Calculated properties

crystal  symmetry  case  method  remark  result  measured
ordered Hf₀.₄Zr₀.₄Ti₀.₂Se₂  P3m1  neutral Oᵢ, 45-site supercell  r²SCANh  -  calculated widest gap in the density of states around EF 0.673 eV; calculated energy gap between occupied and unoccupied states 0.673 eV  -
Cd₃Hg₃SeTe₅  Pmm2  neutral Se_Hg (site 2 of 3), 24-site supercell  SOGGA11  -  calculated widest gap in the density of states around EF 0.880 eV; calculated energy gap between occupied and unoccupied states 0.880 eV  -
Ba₂In₂O₅ (barium indium oxide)  P4/mmm  Cd_In, substituted fraction x = 1/8  HSE06  doubtful  calculated widest gap in the density of states around EF 1.003 eV; total magnetic moment per cell 0.000 μB; largest on-site spin moment 0.000 μB  Ba2In2O5 (Ima2): optical gap 2.94 eV (at an unstated temperature, by diffuse reflectance spectroscopy, on a polycrystal)
IOF₃ (iodine oxytrifluoride)  P2₁2₁2₁  Sn_I, 12.5% Sn substitution  rVV10  -  calculated widest gap in the density of states around EF 2.438 eV; calculated energy gap between occupied and unoccupied states 0.459 eV  -
1T-PtS2  P-3m1  Cd substituting for Pt, 1 in 9  optB86b-vdW+U  -  calculated widest gap in the density of states around EF 0.276 eV; calculated energy gap between occupied and unoccupied states 0.000 eV  undoped PtS2 (P-3m1): band gap 0.95 eV (layer-type structure)
Zr₆N₇Br  R3  intermediate pair  rSCAN  -  calculated widest gap in the density of states around EF 1.817 eV; calculated energy gap between occupied and unoccupied states 0.049 eV  -
Cd₃Zn₆Se₃AsTe₅  Cm  long dopant–dopant distance  HSE06  -  calculated widest gap in the density of states around EF 1.274 eV; calculated energy gap between occupied and unoccupied states 0.000 eV  -
Ba₃WO₆ (tribarium tungstate)  P2₁/c  -  r²SCAN50  -  calculated widest gap in the density of states around EF 7.436 eV; calculated energy gap between occupied and unoccupied states 7.436 eV  -
ordered Ba₀.₅Sr₀.₅Te  R3m  As_Te (site 2 of 2), substituted fraction x = 1/14  HSE06  -  calculated widest gap in the density of states around EF 1.464 eV; calculated energy gap between occupied and unoccupied states 0.853 eV; total magnetic moment per cell 1 μB  -
CaScAuTe3  P21/m  Mn substituting for Sc, 1 in 4  r²SCAN  doubtful: the moment doesn't fit the electron count, so bands are partly filled on this k-mesh  calculated widest gap in the density of states around EF 0.240 eV; calculated energy gap between occupied and unoccupied states 0.000 eV  -
ordered In₀.₇₅Al₀.₂₅As  R3m  -  TM  -  calculated widest gap in the density of states around EF 0.325 eV; calculated energy gap between occupied and unoccupied states 0.325 eV  -
β-moly disilicide  P6₂22  C_Si, substituted fraction x = 1/18  HSE06  -  calculated widest gap in the density of states around EF 0.420 eV; calculated energy gap between occupied and unoccupied states 0.420 eV  -
Li2SnGeS4  Cm  neutral Sn interstitial, 32-atom cell  HSE06  -  calculated widest gap in the density of states around EF 1.357 eV; calculated energy gap between occupied and unoccupied states 1.357 eV  -
GaAl₆As₆Sb  R3m  neutral Sb_As (site 1 of 6), 42-site supercell  HSE06  -  calculated widest gap in the density of states around EF 1.091 eV; calculated energy gap between occupied and unoccupied states 1.091 eV  -
CaSiN2  Pna21  As substituting for N (site 2 of 2), 1 in 16  DD-PBE0  -  calculated widest gap in the density of states around EF 4.401 eV; calculated energy gap between occupied and unoccupied states 4.401 eV  undoped CaSiN2 (orthorhombic, Pbca): optical gap 4.16 eV (approximate value, diffuse reflection spectrum)
Hf3Sn2S3Se7  P3m1  -  PBEsol  -  calculated widest gap in the density of states around EF 0.495 eV; calculated energy gap between occupied and unoccupied states 0.495 eV  -
CaWO₄ (calcium wolframate)  C2/c  Mo_W, substituted fraction x = 1/4  HSE06  -  calculated widest gap in the density of states around EF 5.143 eV; calculated energy gap between occupied and unoccupied states 5.143 eV  -
Pb₃O₄ (trilead tetraoxide)  Pbam  Br_O (3-fold site), substituted fraction x = 1/16  HSE06  doubtful: it relaxed to a cell whose proportions differ from the given one's by over 8%  calculated widest gap in the density of states around EF 1.312 eV; calculated energy gap between occupied and unoccupied states 0.000 eV  undoped Pb3O4 (red lead, P42/mbc): band gap 2.25 eV
Rb₂ZrBr₆  I4/m  -  optB88-vdW  -  calculated widest gap in the density of states around EF 2.725 eV; calculated energy gap between occupied and unoccupied states 2.725 eV  -
Y₂C₃N₆  R3̄c  -  B1WC  -  calculated widest gap in the density of states around EF 5.192 eV; calculated energy gap between occupied and unoccupied states 5.192 eV  -
Föppl-structure dilithium peroxide  -  -  HSE03  -  calculated widest gap in the density of states around EF 4.382 eV; calculated energy gap between occupied and unoccupied states 4.382 eV  optical gap 3.0 eV (powder, 295 K, UV/Vis diffuse reflectance)
LiZnBO₃  P1̄  -  PBE0  -  calculated widest gap in the density of states around EF 6.287 eV; calculated energy gap between occupied and unoccupied states 6.287 eV  -
MgAg₂SnSe₄  I4̄  Ga_Sn, substituted fraction x = 1/4  TASK  -  calculated widest gap in the density of states around EF 1.395 eV; calculated energy gap between occupied and unoccupied states 0.000 eV  -
CaLaCuSe₂Te  Cmcm  Pb_Cu, substituted fraction x = 1/6  LDA  -  calculated widest gap in the density of states around EF 0.501 eV; calculated energy gap between occupied and unoccupied states 0.000 eV  -